HgGaBr4 [P-1], at 6 GPa
functional: evGW0@PBEsol
calculated min. direct gap: 3.946 eV

B₂BaMgO₆Sr [Cm, no. 8]
functional: HSE06
calculated min. direct gap: 6.361 eV

ordered Mg₂Ge₀.₅Si₀.₅O₄ [P3m1, no. 156], on the lattice of Mg4SnSiO8
functional: PBEsol
calculated min. direct gap: 3.552 eV

In₂S₂Te [I4₁md, no. 109]
functional: HSE06
calculated min. direct gap: 2.554 eV
directionally averaged hole effective mass (harmonic mean): 2.167 m0

ordered Ga₀.₇₅Al₀.₂₅Sb [P4̄3m, no. 215], at 8 GPa
functional: GLLB-SC
calculated min. direct gap: 1.117 eV

sodium indium iodide (NaIn₂I₃) [Immm, no. 71]
functional: HSE06
calculated min. direct gap: 2.497 eV

GaAlAsBi [Pmc21], on the lattice of GaAlAsSb
functional: r2SCAN
remark: doubtful: the gap is so narrow that the bands may be crossed or inverted
calculated min. direct gap: 0.017 eV

AsIrS [P2₁3, no. 198], on the lattice of IrSbS
functional: PBE0
calculated min. direct gap: 3.336 eV

InGaBAlP4 [Pm], -2.4% uniaxial strain along [001]
functional: r2SCAN
calculated min. direct gap: 0.805 eV

BaMgPH [P63mc]
functional: DD-RSH-CAM
calculated min. direct gap: 2.761 eV

sodium palladium hydride (Na₂PdH₆) [Fm3̄m, no. 225], +1% uniaxial strain along [001]
functional: PBEsol
calculated min. direct gap: 3.530 eV

GeMgN₂ [I4̄2d, no. 122]
functional: DD-PBE0
calculated min. direct gap: 4.213 eV
lab value: GeMgN2 (Pna21): band gap = 4.28 eV (film, optical transmittance)

barium indium oxide (Ba₃In₂O₆) [I4/mmm, no. 139], -2% biaxial strain in the (110) plane
functional: vdW-DF-C09
calculated min. direct gap: 1.338 eV

lead sulfide (PbS₂) [I4/mcm, no. 140]
functional: r2SCAN
calculated min. direct gap: 1.044 eV

Ca₃Na₃P₂Sb [P6̄2m, no. 189], on the lattice of Na3Sr3P2Sb
functional: HSE06
calculated min. direct gap: 1.084 eV

magnesium aluminum selenide (MgAl₂Se₄) [R3̄m, no. 166]
functional: HSE06+D3
calculated min. direct gap: 2.155 eV